Computed values

1. ordered Cd0.6Zn0.4Se (space group Imm2, no. 44): Stillinger-Weber (force field) volume 26 Å³ per atom
2. In3Ga5Se5S3 (space group P3m1, no. 156): HSE06+D3 volume 26 Å³ per atom
3. GeCl3F3Si (space group C2/m, no. 12), under 3 GPa pressure: HSE06+D3 volume 20 Å³ per atom
4. TaF3Cl (space group Pm-3m, no. 221): DFT-PBEsol volume 13 Å³ per atom
5. Ru7Al (space group Fm-3m, no. 225): PET-MAD-S 1.6 (machine-learned potential) volume 14 Å³ per atom
6. TiAu4 (space group I4/m, no. 87), +1.5% [110] uniaxial strain: DFT-HSE06 volume 17 Å³ per atom
7. Sr2ZrSnO6 (space group P4/mmm, no. 123): WC volume 14 Å³ per atom
8. KBe2BO3F2 (space group R32, no. 155): DFT-r2SCAN volume 12 Å³ per atom; vs measured: volume = 11.78 Å³/atom (diffraction)